First-principles data

Within HSEsol, 1T-TiS2 is found to have a theoretical widest gap in the density of states around EF of 0.548 eV and a theoretical HOMO-LUMO gap of 0.548 eV. As measured, TiS2 (P-3m1) has an optical gap of 0.7 eV (C6, 298 K, Ti1+xS2, x near 0). Within HSE06 hybrid DFT, Cl substituting for F in Cu1 F4 Sr1 (I4/mcm, tetragonal) (1 out of 16) (remark: doubtful) is found to have a theoretical widest gap in the density of states around EF of 4.630 eV. Within HSE06 hybrid DFT, ordered InP0.5As0.5 (Cm, monoclinic) is found to have a theoretical widest gap in the density of states around EF of 0.834 eV and a theoretical HOMO-LUMO gap of 0.834 eV. Within HSE06 hybrid DFT, a neutral In-on-Ga antisite (site 2 of 3) in Ga5 In1 Sb6 (R3, rhombohedral) (24 atoms/cell) is found to have a theoretical widest gap in the density of states around EF of 0.453 eV and a theoretical HOMO-LUMO gap of 0.453 eV. Within HSE06 hybrid DFT, Al substituting for Ga (site 4 of 7) in ordered In0.125Ga0.875P0.75As0.25 (Cm, monoclinic) (7.14% Al-doped) is found to have a theoretical widest gap in the density of states around EF of 1.938 eV and a theoretical HOMO-LUMO gap of 1.938 eV. Na substituting for Mg (site 2 of 2) in MgBiO3 (R3) (1 in 8) was studied in HSE06 hybrid DFT (remark: doubtful), where its theoretical widest gap in the density of states around EF equals 1.093 eV. A 2D form of Bi2 Te3 was studied in HSE12, where its theoretical widest gap in the density of states around EF equals 1.843 eV and its theoretical HOMO-LUMO gap equals 1.843 eV. ScAu3O6 (P-1) was studied in B3LYP, where its theoretical widest gap in the density of states around EF equals 2.844 eV and its theoretical HOMO-LUMO gap equals 2.844 eV. Within HSE06+SOC, Bi1 Cl6 Mg1 Rb1 (P312, trigonal) is found to have a theoretical widest gap in the density of states around EF of 3.984 eV and a theoretical HOMO-LUMO gap of 3.984 eV. Zn substituting for Al (site 1 of 5) in ordered AlP0.2Sb0.8 (R3m, rhombohedral) (1 out of 20) was studied in HSE06 hybrid DFT, where its theoretical widest gap in the density of states around EF equals 1.282 eV and its theoretical HOMO-LUMO gap equals 0.000 eV. Within HSEsol+SOC, ordered NbAs0.25P0.75 (Pc, monoclinic) is found to have a theoretical widest gap in the density of states around EF of 0.284 eV. A neutral Te-on-S antisite in Zn4SSeTe2 (I-4) (32-atom cell) was studied in HSE06 hybrid DFT, where its theoretical widest gap in the density of states around EF equals 2.357 eV and its theoretical HOMO-LUMO gap equals 2.357 eV. Within r²SCAN+D3(BJ), In substituting for Cd in Cd2SnBr6 (C2/m) (1 in 8) is found to have a theoretical widest gap in the density of states around EF of 1.124 eV and a theoretical HOMO-LUMO gap of 0.482 eV. S2 Si1 (P21/c, monoclinic) was studied in MS0, where its theoretical widest gap in the density of states around EF equals 3.686 eV and its theoretical HOMO-LUMO gap equals 3.686 eV. Within SCAN0, Sb substituting for Se in Fr3TeSe (P3) (1 in 6) (remark: doubtful) is found to have a theoretical widest gap in the density of states around EF of 1.714 eV. Within GGA-PBEsol, S substituting for O in Ba2 O6 Sn1 Zr1 (I4/mmm, tetragonal) (1 out of 18) is found to have a theoretical widest gap in the density of states around EF of 3.220 eV and a theoretical HOMO-LUMO gap of 3.220 eV. Experimentally, undoped BaZr0.5Sn0.5O3 (alloy, Pm-3m) has a band gap of 4.2 eV (UV-vis diffuse reflectance at room temperature). Within TPSS, Be1 Na1 P1 (P-6m2, hexagonal) is found to have a theoretical widest gap in the density of states around EF of 0.790 eV and a theoretical HOMO-LUMO gap of 0.790 eV. Within r2SCAN meta-GGA, Al3GaSb3As (R3m) is found to have a theoretical widest gap in the density of states around EF of 0.624 eV and a theoretical HOMO-LUMO gap of 0.624 eV. Ti substituting for Sc (site 3 of 4) in In1 N6 Sc4 Y1 (P3m1, trigonal) (1 out of 12) was studied in MVS, where its theoretical widest gap in the density of states around EF equals 0.715 eV and its theoretical HOMO-LUMO gap equals 0.000 eV. In3AlP3As (Cm) was studied in GGA-PBEsol, where its theoretical widest gap in the density of states around EF equals 0.885 eV and its theoretical HOMO-LUMO gap equals 0.885 eV. Within HSE06 hybrid DFT, ordered CdS0.5Se0.5 (R3m, rhombohedral) is found to have a theoretical widest gap in the density of states around EF of 1.550 eV and a theoretical HOMO-LUMO gap of 1.550 eV. Within HSE06 hybrid DFT, Cu1 F11 Na1 Zr2 (P-1, triclinic) (remark: doubtful) is found to have a theoretical widest gap in the density of states around EF of 5.097 eV. SnSiGe2 (Pmc21) was studied in HSE06 hybrid DFT, where its theoretical widest gap in the density of states around EF equals 0.363 eV and its theoretical HOMO-LUMO gap equals 0.363 eV. Ge substituting for Al in Ag1 Al1 Se2 (P3m1, trigonal) (11.1% Ge-doped) was studied in TASK, where its theoretical widest gap in the density of states around EF equals 1.262 eV and its theoretical HOMO-LUMO gap equals 0.000 eV. In the lab, undoped Ag1 Al1 Se2 (I-42d) shows a band gap of 2.55 eV. Within HSE12, Al1 O6 Y3 (R-3, rhombohedral) is found to have a theoretical widest gap in the density of states around EF of 6.833 eV and a theoretical HOMO-LUMO gap of 6.833 eV. Within HSE06 hybrid DFT, Cl substituting for O (site 4 of 6) in Mg1 O1 (P3m1, trigonal) (1 out of 24) (remark: doubtful: the k-mesh, or the interpolation on it, may be too coarse) is found to have a theoretical widest gap in the density of states around EF of 4.630 eV. Experiment gives undoped Mg1 O1 (rock-salt, Fm-3m) a band gap of 7.8 eV (approximate). A neutral Zn monovacancy (site 1 of 4) in Mg3 S2 Se5 Zn4 (R3m, rhombohedral) (42 atoms/cell) was studied in r²SCAN+D3(BJ) (remark: doubtful: the moment doesn't fit the electron count, so bands are partly filled on this k-mesh), where its theoretical widest gap in the density of states around EF equals 1.688 eV and its theoretical HOMO-LUMO gap equals 0.000 eV. F2 Mg1 Mn1 O8 P2 V1 (P-1, triclinic) was studied in HSE06 hybrid DFT (remark: doubtful), where its theoretical widest gap in the density of states around EF equals 1.508 eV. A neutral Be self-interstitial in Be1 Se2 Zn1 (P-4m2, tetragonal) (32 atoms/cell) was studied in TASK, where its theoretical widest gap in the density of states around EF equals 1.754 eV and its theoretical HOMO-LUMO gap equals 1.284 eV. Ta substituting for Zr in Ge1 O5 Sr1 Zr1 (C2/c, monoclinic) (1 out of 4) was studied in DFT-LDA, where its theoretical widest gap in the density of states around EF equals 3.574 eV and its theoretical HOMO-LUMO gap equals 0.000 eV. Within HSE06 hybrid DFT, a neutral Ti-on-Al antisite (site 2 of 2) in Al4 Ge1 O10 Ti1 (Amm2, orthorhombic) (48 atoms/cell) is found to have a theoretical widest gap in the density of states around EF of 3.409 eV, a theoretical HOMO-LUMO gap of 1.611 eV, a cell spin magnetic moment of 1 Bohr magnetons and a largest local spin magnetic moment μ_spin of 0.701 Bohr magnetons. Within HISS, CuAu-ordered CuInS2 (P-4m2, tetragonal) is found to have a theoretical widest gap in the density of states around EF of 1.605 eV and a theoretical HOMO-LUMO gap of 1.605 eV. As measured, CuInS2 (chalcopyrite) has a band gap of 1.5 eV (direct, rounded value).